| crystal | space group | system | lab value | method | remark | result |
|---|---|---|---|---|---|---|
| UCuGa | P-62m | - | - | DFT-PBEsol | - | magnetic moment per atom 0.82 μB per atom |
| Li2HgSiSSe3 | Cm | - | - | DFT-PBEsol | - | lowest zone-centre optic mode frequency (negative when imaginary) 40.53 cm-1 |
| Y2Co5P2 | P4/mmm | - | - | PET-OMat-S (machine-learned potential) | - | lowest zone-centre optic mode frequency (negative when imaginary) 108.3 cm-1 |
| B-type Sc2O3 | C2/m | - | Sc2O3 (Ia-3): volume 11.80 Å³/atom (diffraction) | HSE12s | - | V/N 10.9 A^3/atom |
| GeH3Cl | Cmc21 | at 1 GPa | - | DD-RSH-CAM | - | calculated minimum vertical band gap 7.938 eV |
| Pd6PbSb | Cm | - | - | MACE-MPA-0 (machine-learned potential) | - | B_0 137 GPa |
| ZrNbSi2P2 | P4mm | - | - | PET-OMAD-S (machine-learned potential) | - | lowest zone-centre optic mode frequency (negative when imaginary) 124.4 cm-1 |
| Na4SrCO | P-6m2 | - | - | DFT-PBEsol | - | formation energy from the elements 0.13 eV atom⁻¹ |
| Au2CuAgIn4Te8 | Amm2 | +3% biaxial strain in the (001) plane | - | N12 | - | energy relative to the unstrained structure 7.412 meV atom⁻¹; average in-plane stress (tensile positive) 1.260 GPa |
| Hf2TiSe6 | C2/m | +0.5% uniaxial strain along [010] | - | r2SCAN+D3(BJ) | - | energy relative to the unstrained structure 0.187 meV atom⁻¹; tension-positive uniaxial stress 0.597 GPa |
| SnZn3S2Se2 | Cmm2 | - | - | DFT-r2SCAN | - | harmonic average of the effective mass of holes over crystal directions 0.661 m_0 |
| Ta2MoFe | Fm-3m | - | - | MACE-MPA-0 (machine-learned potential) | - | lowest zone-centre optic mode frequency (negative when imaginary) 143.4 cm-1 |
| AuIn4P2 | C2/m | - | - | DFT-HSE06 | doubtful: it relaxed to a cell whose proportions differ from the given one's by over 8% | density of electronic states g(E) within roughly 0.2 eV on either side of the Fermi level 0.203 states/eV per atom |
| FeCu12In3 | P4/mmm | +4.5% uniaxial strain along [100] | - | DFT-r2SCAN | doubtful | energy relative to the unstrained structure 3.033 meV atom⁻¹ |
| ScNi2 | Fd-3m | at 10 GPa | - | AM05 | - | density of electronic states g(E) within roughly 0.2 eV on either side of the Fermi level 0.642 states/eV per atom |
| Ta2TiSi3C6 | P3m1 | +3% biaxial strain in the (11-20) plane, other dimensions held | - | optB88-vdW | doubtful: the average over energy may be far from the value at the Fermi level itself, and can even change the other way | density of electronic states g(E) within roughly 0.4 eV on either side of the Fermi level 0.314 states/eV per atom |